Na3Bi2 (space group C2/c, #15), +2.4% [100] uniaxial strain, lateral dimensions fixed | DFT-PBE (remark: doubtful) | electronic DOS in a window of about ±0.2 eV centered on the Fermi energy 0.309 states/eV per atom
Hf3Si5C4Ge4 (space group Pm, #6) | DFT-PBE (remark: doubtful: it includes the strain energy of another functional's geometry) | formation enthalpy 0.0 eV atom⁻¹
CdBi2 (space group P6/mmm), on the lattice of TlBi2 | revTPSS | electronic DOS in a window of about ±0.2 eV centered on the Fermi energy 0.578 states/eV per atom | average vF 8.952 10⁵ m/s
GaAl2As3 (space group P3m1), +1.6% uniaxial strain along [1-100], other dimensions held | DFT-PBEsol | conduction-band effective mass 0.07 m_0
ZrNbTi2O8 (space group C222), +1.6% biaxial strain in the (010) plane | DFT-PBE | maximum first-shell Zr–neighbour separation r_max 2.117 Å | lattice strain Δd/d0 of the (010) planes -2.198 %
ordered W0.375Mo0.625 (space group Cmm2, #35), under uniaxial strain of +2.4% in the [100] direction | PET-OMat-S (machine-learned potential) | strain energy 10.14 meV per atom | uniaxial stress (tension positive) 8.388 GPa
Sr2HfZrO6 (space group I4/m, #87), (110) biaxial strain, ε = -1% | DFT-PBE | a 5.787 Å | unit-cell parameter c 8.289 Å | calculated density 6.473 g cm⁻³ | mean nearest-neighbour distance 2.186 Å | min. Zr–1NN distance 2.077 Å | maximum first-shell Zr–neighbour separation r_max 2.118 Å
W3MoS8 (space group Pmm2), -3.6% biaxial strain in the (010) plane | GW (G0W0 from PBE) | calculated energy band gap 1.3 eV; vs lab value: Mo0.25W0.75S2 (alloy, P63/mmc): band gap 2.27 eV (1 layer, 300 K, scanning tunnelling spectroscopy)
rock-salt silver chloride (space group Fm-3m, #225) | DFT-HSE06 | calculated energy band gap 2.4 eV; vs lab value: band gap 3.25 eV
CoNiIn2 (space group P4/mmm, #123), (100) biaxial strain, ε = +2% | PET-OMat-S (machine-learned potential) | volume per atom 16 Å3/atom
magnesium zirconate (MgZrO3) (space group R3c, #161) | DFT-PBE | min. optical phonon freq. at Γ (imag. as negative) 187.6 1/cm | average high-frequency dielectric constant 4.297 | directionally averaged long-wavelength refractive index 2.073 | optical anisotropy Δn (ne − no) -0.039
Ag6ZnTl (space group P4/mmm) | rSCAN (remark: doubtful: it includes the strain energy of another functional's geometry) | formation enthalpy 0.1 eV atom⁻¹
Y2OTe2 (space group P-6m2, #187), under uniaxial strain of -1% in the [0001] direction | DFT-PBE | strain energy 1.383 meV per atom | uniaxial stress (tension positive) -1.622 GPa
GeSi5 (space group P3m1), -2% biaxial strain in the (0001) plane | PET-OMAD-S (machine-learned potential) | strain energy 10.27 meV per atom | average of the two in-plane principal stresses (tension taken as positive) -4.231 GPa
Ti3VC2N2 (space group Cm, #8), (001) biaxial strain, ε = -1.2% | PW91 | volume per atom 10 Å3/atom
lithium indium oxide (LiInO2) (space group I4_1/amd, #141), (001) biaxial strain, ε = -1.2% | HSE06@PBE | calculated lowest direct band-gap energy E_dir 4.080 eV
Ag (space group Fm-3m) | DFT-PBE | electronic DOS in a window of about ±0.2 eV centered on the Fermi energy 0.275 states/eV per atom | average vF 13.92 10⁵ m/s | Voigt–Reuss–Hill shear modulus 27.20 GPa | Young's modulus (Voigt–Reuss–Hill average) 74.23 GPa | elastic constant C11 110.8 GPa | elastic constant C12 81.52 GPa; vs lab value: shear modulus 30.3 GPa (fcc), Young's modulus 83 GPa (polycrystal, annealed, commercial purity), C11 124 GPa (single crystal, 300 K), C12 93.4 GPa (fcc, 298 K)
B2 FeRh (space group Pm-3m) | DFT-PBEsol | magnetization M 2.1 μB/atom; vs lab value: saturation moment per atom 1.85 μB (CsCl-type, polycrystal, 52.0 at.% Rh; high-temperature ferromagnetic phase, extrapolated to 0 K, magnetization)
wurtzite MgS (space group P63mc) | DFT-r2SCAN | Voigt–Reuss–Hill shear modulus 20.95 GPa | Young's modulus (Voigt–Reuss–Hill average) 56.30 GPa | Poisson's ratio from the Hill-averaged bulk and shear moduli 0.344 | longitudinal sound speed in the polycrystalline material 6.526 km s⁻¹ | shear sound speed (polycrystalline) 3.187 km s⁻¹ | Debye temperature derived from elastic moduli 376.5 K
CaZrPd4Bi2 (space group R-3m, #166) | DFT-PBEsol | a 4.768 Å | unit-cell parameter c 24.00 Å | calculated density 10.28 g cm⁻³ | mean nearest-neighbour distance 2.788 Å | min. Bi–1NN distance 2.812 Å | maximum first-shell Bi–neighbour separation r_max 3.451 Å
AlBNAs (space group R3m, #160) | DFT-PBEsol (remark: without LO-TO splitting) | highest phonon wavenumber at q = 0 (without LO–TO splitting) 864 1/cm
GaAl6BP8 (space group P-42m) | PET-OMAD-S (machine-learned potential) | min. optical phonon freq. at Γ (imag. as negative) 96.53 1/cm
SbGa2PAs2 (space group Cm, #8) | SCAN | calculated energy band gap 0.0 eV
CoNiGeSi (space group Pmc2_1, #26) | DFT-r2SCAN | electronic DOS in a window of about ±0.2 eV centered on the Fermi energy 0.305 states/eV per atom